| formula | symmetry | system | functional | remark | V/N [A^3/atom] | experimental value |
|---|---|---|---|---|---|---|
| tetragonal InTlSe₂ | I4/mcm, #140 | - | LDA | - | 25.8 | volume 27.77 Å³/atom (diffraction) |
| rhombohedral AlRuLa₂O₆ | R3̄, #148 | - | PBEsol | - | 11.5 | - |
| 2H-ScCuO2 | P63/mmc | -2.4% biaxial strain in the (10-10) plane | PBEsol | - | 12.2 | unstrained ScCuO2 (P63/mmc): volume 12.78 Å³/atom (11 K, diffraction) |
| monoclinic ZrHfCl₈ | P2, #3 | biaxially strained by +1.5% in the (001) plane | PBE+D3(BJ) | - | 28.1 | - |
| 10H-ZnS | - | uniaxially strained by -1.5% along [112̄0] | PBEsol | - | 19.1 | unstrained ZnS (10-layer polytype, P63mc): volume 19.76 Å³/atom (diffraction) |
| cubic HfTe₂ | Pa3̄, #205 | - | optB88-vdW | - | 30.1 | - |
| trigonal Ru₂HfN₃ | P3̄m1, #164 | - | r2SCAN | - | 10.2 | - |
| tetragonal Hf₂InKO₆ | P4/mmm, #123 | 7.5 GPa | PET-MAD-S 1.6 (machine-learned potential) | - | 13.0 | - |
| cubic TiNiLa₂S₆ | Fm3̄m, #225 | - | r2SCAN | - | 19.9 | - |
| rhombohedral Cd₃PbSe₄ | R3m, #160 | - | r2SCAN | - | 31.3 | - |
| Ta | Im-3m | - | PW91 | - | 18.2 | volume 18.01 Å³/atom (diffraction) |
| monoclinic LuLaO₃ | C2/m, #12 | - | r2SCAN | - | 14.7 | - |
| orthorhombic MgCd₃S₂Se₂ | Cmm2, #35 | - | PBEsol | - | 25.9 | - |
| orthorhombic Ti₃NbO₈ | Pmm2, #25 | biaxially strained by +1.5% in the (100) plane | r2SCAN | - | 17.8 | - |
| monoclinic Si₄GeSn₃ | Cm, #8 | uniaxially strained by +1% along [100] | r2SCAN | - | 25.7 | - |
| elpasolite (AlNaK₂F₆) | - | biaxially strained by -0.75% in the (111) plane | MACE-MPA-0+D3(BJ) (machine-learned potential) | - | 13.4 | unstrained AlNaK2F6 (Fm-3m): volume 13.36 Å³/atom (diffraction) |
| ZrTi3Si4 | Pm | - | r2SCAN | - | 15.5 | - |
| monoclinic TiGe₃O₈ | C2/m, #12 | - | MACE-MPA-0 (machine-learned potential) | - | 9.9 | - |
| orthorhombic FeSb₂ | Fmmm, #69 | - | MACE-MPA-0 (machine-learned potential) | not the ground state | 19.9 | FeSb2 (Pnnm): volume 20.32 Å³/atom (diffraction) |
| BaMnO3 | R3m | +1.5% biaxial strain in the (0001) plane | PET-OMat-S (machine-learned potential) | - | 14.0 | unstrained BaMnO3 (P63/mmc): volume 13.54 Å³/atom (diffraction) |
| orthorhombic Ge₃Si₂C | Imm2, #44 | 10 GPa | MACE-MPA-0 (machine-learned potential) | doubtful: it relaxed to a cell whose proportions differ from the given one's by over 8% | 16.4 | - |
| tetragonal GeTiO₂Te | I4mm, #107 | - | MACE-MPA-0 (machine-learned potential) | doubtful: it relaxed to a cell whose proportions differ from the given one's by over 8% | 17.1 | - |
| Sn | P4/nmm | -2% uniaxial strain along [001] | LAK | - | 30.6 | unstrained Sn (I41/amd): volume 27.06 Å³/atom (298 K, diffraction) |
| monoclinic HgMn₃S₃Se | Pm, #6 | - | PBE | - | 23.8 | - |